Simulation summary

According to PBE, Pt₂Bi₃ (space group P6₃/mmc) has an electronic density of states near the Fermi level (within about 0.4 eV) of 0.493 states/eV per atom.
At the r2SCAN level, K₂NaSbS₄ (space group I4̄2m) shows a crystal density of 2.713 g/cm3, an average distance from each atom to its closest neighbor of 2.631 angstrom, a unit-cell parameter a of 7.775 angstrom, a c-axis length of 7.113 angstrom, an average distance between Na and its 4 nearest neighbours of 2.846 angstrom and an average distance between K and its 4 nearest neighbours of 3.213 angstrom.
According to PBEsol, a (0001)-oriented surface of Pt₂Si₃ (space group P6₃/mmc) (18.0 Å thick film) has a WF of 4.32 eV.
According to PW91, a slab cut parallel to the (0001) plane of Ba₃GaN₃ (slab thickness of about 8 Å, indexed in the ordered cell, Ga atoms nearest the surface replaced with Al) has an electron affinity of 2.25 eV.
According to HSE06@PBE, a (100)-oriented surface of Ga₃P₂As (space group I4̄m2) (7.7 Å thick film) has a calculated smallest direct gap of 2.339 eV.
In the lab, Cu (Fm-3m) shows a band gap of 0 eV (a metal, no gap). According to vdW-DF-cx, Cu (space group Fm-3m) has a calculated E_gap of 0.00 eV.
At the MS2 level, PtCuAl₄ (space group I422) (remark: doubtful: it includes the strain energy of another functional's geometry) shows a ΔE_f of -0.46 eV atom⁻¹.
At the LDA level, a (112̄0)-oriented surface of ordered Hg₀.₅Zn₀.₅Te (space group R3m) (11.3 Å thick film) shows an E_vac − E_VBM of 5.30 eV.
According to PBE0, Ta₂Nb₄AsP₅ (space group Cm) (remark: doubtful) has a calculated largest energy gap near the Fermi level of 0.652 eV and a calculated energy separation between the highest filled and lowest empty states of 0.652 eV.
At the PBE level, a (112̄0)-oriented surface of α-alane (AlH₃) (9.0 Å thick film) shows an E_vac − E_VBM of 6.60 eV.
At the LDA level, a (001)-oriented surface of B20 MnSi (4.5 Å thick film) shows an electronic density of states near the Fermi level (within about 0.2 eV) of 0.686 states/eV per atom, a spin polarization P close to the Fermi level of -30.88 % and a maximum site-projected spin moment of 2.795 μB.
At the LDA level, a sheet of TiTeSe shows an electronic density of states near the Fermi level (within about 0.4 eV) of 0.447 states/eV per atom.
According to r2SCAN, neutral interstitial hydrogen in ordered W₀.₅Mo₀.₅ (space group Cmmm) (calculated in a cell of 32 atoms) has an electronic density of states near the Fermi level (within about 0.4 eV) of 0.515 states/eV per atom.
According to PBEsol, an aluminum dopant on a cadmium site (site 2 of 3) in Cd₃Zn₃S₄Se₂ (space group P3m1) (sublattice concentration 1/9) has a unit-cell parameter a of 4.015 angstrom, a c-axis length of 19.75 angstrom, an avg. dopant–NN distance (4 neighbors) of 2.371 angstrom and a lattice volume change on a per-atom basis of -0.074 %.
At the PBE level, a slab cut parallel to the (001) plane of CsCl (t ≈ 11 Å, outermost Cs atoms replaced with Ag) shows an electron affinity of 5.62 eV.
When bulk CuBr (F-43m) is measured, the band gap is 3.08 eV (direct). According to HSE06, a (110)-oriented surface of gamma-CuBr (space group F4̄3m) (10.1 Å thick film) has a calculated E_gap of 2.52 eV.
Measurements on GaP (F-43m) find an electron affinity of 4 eV (300 K). At the PBE+D3(BJ) level, the (10-10) surface of wurtzite GaP (space group P63mc) (13.5 Å film) shows an electron affinity of 3.86 eV.
At the SevenNet-l3i5 (machine-learned potential) level, the neutral germanium vacancy in GeSi₂O₆ (space group C2) (36-atom cell, μ_i = μ_i(pure element)) shows a formation energy E_f of 12.13 eV.
At the PBE0@PBE level, the neutral tellurium vacancy (next to 3 Ge and 3 Sb) in a sheet of GeSb₂SeTe₃ (calculated in a cell of 28 atoms) (remark: doubtful) shows an E_vac − E_VBM of 6.22 eV.
According to PBE, a (110)-oriented surface of CsCl-type ScRu (9.1 Å thick film) has an average distance from each atom to its closest neighbor of 2.722 angstrom, a slab thickness between the outermost nuclei of 6.694 angstrom and a shortest nearest-neighbor distance of 2.717 angstrom.
According to LDA, a bismuth dopant on a selenium site (site 1 of 2) in In₃GaSe₂S₂ (space group R3m) (sublattice concentration 1/8) (remark: doubtful: the moment doesn't fit the electron count, so bands are partly filled on this k-mesh) has a total spin magnetic moment of the cell of 0.554 μB and a maximum site-projected spin moment of 0.264 μB.
Experimentally, Ge (diamond, Fd-3m) has a work function of 4.8 eV. At the LDA level, the (0001) surface of hcp Ge (space group P63/mmc) (5.0 Å film) shows a WF of 4.28 eV.
According to rev-vdW-DF2, an antimony dopant on a tellurium site (next to 3 Sc) in Sc₂Ge₂Te₅ (space group P3̄m1) (sublattice concentration 1/20) has a ΔE_sub of 1.95 eV.
At the HSE06@PBE level, a neutral bromine self-interstitial in Ca₂NBr (space group R3̄m) (+2.25% biaxial strain in the (0001) plane of the ordered structure, 28-atom supercell) shows a calculated energy separation between the highest filled and lowest empty states of 2.663 eV, a total spin magnetic moment of the cell of 1 μB and a maximum site-projected spin moment of 0.250 μB.